DFT results

## tetragonal LaCoGe3 (space group I4mm)
r²SCAN results
calculated band gap: 0.00 eV
experiment: band gap = 0 eV (a metal, no gap)

## orthorhombic Ir6Al5Si (space group Cmmm), using the Co6Al5Si cell parameters
BLYP results
calculated band gap: 0.00 eV

## Yb2H3Br (space group P-3m1)
PBEsol results
CBM effective mass: 0.40 mₑ

## VI5 (space group P-1), at 6 GPa
rev-vdW-DF2 results
average volume per atom: 28.6 A^3/atom

## HfGeSi2O8 (space group P3), +0.8% biaxial strain in the (0001) plane
PET-OMAD-S (machine-learned potential) results
average volume per atom: 19.0 A^3/atom

## γ′-Ni3Al (space group Pm-3m), -1% biaxial strain in the (001) plane
PBEsol results
theoretical density: 7.798 g/cm³
nearest-neighbor distance averaged over all atoms: 2.463 angstrom
shortest Al–neighbor distance in the first coordination shell: 2.463 angstrom
d_max from Al to its first coordination shell: 2.491 angstrom
out-of-plane strain normal to (001): 1.232 %
experiment: unstrained Ni3Al (Pm-3m): density = 7.5 g/cm³

## tetragonal Y2NiAl4Ge2 (space group I4/mmm), -1.2% equibiaxial strain in (110)
r²SCAN results
out-of-plane strain normal to (110): 0.563 %

## orthorhombic WMo11 (space group Immm), sheared by +5.4% between the [001] and [010] axes
vdW-DF-C09 results
electronic DOS in a window of about ±0.4 eV centered on the Fermi energy: 0.655 states/eV per atom